DFT results

V2SeS in Imm2 by PET-MAD-S 1.6 (machine-learned potential) → mean atomic volume 14.4 Å^3/atom
TiO2(B) in C2/m by DFT (LDA) → mean atomic volume 11.6 Å^3/atom; vs experimental value: TiO2 (P42/mnm): volume = 10.39 Å³/atom (300 K, diffraction)
Ti2VWSi8 in C222, -2% biaxial strain in the (001) plane by DFT (PBE) → mean atomic volume 13.3 Å^3/atom
La8Mn4O17 in C2 by PBE+U → mean atomic volume 14.3 Å^3/atom
RuSn2 in P42/mnm by SevenNet-l3i5 (machine-learned potential) → mean atomic volume 24.1 Å^3/atom; vs experimental value: RuSn2 (I4/mcm): volume = 19.37 Å³/atom (diffraction)
Cu3AsSe4 in I-42m, +1.5% biaxial strain in the (100) plane by PET-OMAD-S (machine-learned potential) → mean atomic volume 21.1 Å^3/atom
tetragonal rutile VO₂ by DFT (PBEsol) → mean atomic volume 9.7 Å^3/atom; vs experimental value: volume = 9.77 Å³/atom (diffraction)
BaWO₃ in Pm3̄m, cubic by r²SCAN+rVV10 → mean atomic volume 13.1 Å^3/atom
K₂SeBr₆ in Fm3̄m, cubic, uniaxial strain ε = -1% along [111] by DFT (PBE) → mean atomic volume 33.6 Å^3/atom; vs experimental value: unstrained K2SeBr6 (Fm-3m): volume = 30.91 Å³/atom (diffraction)
Si₃Ge₂Sn in P3m1, trigonal, under biaxial strain of -0.5% in the (0001) plane by DFT (r2SCAN) → mean atomic volume 23.0 Å^3/atom
Hg₂STe in P3m1, trigonal, under biaxial strain of -1% in the (0001) plane by AM05 → mean atomic volume 30.6 Å^3/atom
Ga₃AlAs₄ in P3m1, trigonal by GFN1-xTB (tight binding) → mean atomic volume 23.4 Å^3/atom
Na₃LiS₄ in P3m1, trigonal, under biaxial strain of -1% in the (0001) plane by PBEsol+D3(BJ) → mean atomic volume 19.0 Å^3/atom
TiSiO₄ in F4̄3m, cubic, at p = 6 GPa by BLYP → mean atomic volume 20.4 Å^3/atom
FeSbAs in Pmn21, +0.5% biaxial strain in the (001) plane by PET-OMAD-S (machine-learned potential) → mean atomic volume 17.2 Å^3/atom
Mg₆CdZnO₈ in C2/m, monoclinic by vdW-DF → mean atomic volume 10.6 Å^3/atom
zinc-blende GaSb in F-43m, +1.5% uniaxial strain along [111] by DFT (PBEsol) → mean atomic volume 28.8 Å^3/atom
CoI₂ in C2/m, monoclinic by rVV10 (remark: doubtful: the cell's symmetry or starting geometry may have kept it from a lower structure) → mean atomic volume 28.5 Å^3/atom
GeZr3O8 in Amm2 by DFT (PBE) → mean atomic volume 11.4 Å^3/atom; vs experimental value: GeZr3O8 (I-42m): volume = 10.91 Å³/atom (diffraction)
Cd₂STe in P3m1, trigonal by Stillinger-Weber (force field) → mean atomic volume 29.1 Å^3/atom
TiTaRu₂ in P4/mmm, tetragonal by PET-MAD-S 1.6 (machine-learned potential) → mean atomic volume 15.3 Å^3/atom
Si₂GeSn in Pmma, orthorhombic, uniaxial strain ε = +0.8% along [100] by DFT (PBE) → mean atomic volume 24.9 Å^3/atom
PdPt2Co3O6 in C2/m by DFT (PBEsol) → mean atomic volume 10.1 Å^3/atom
alpha-Sn in Fd-3m by DFT (PBE) → mean atomic volume 36.8 Å^3/atom; vs experimental value: volume = 34.19 Å³/atom (diffraction)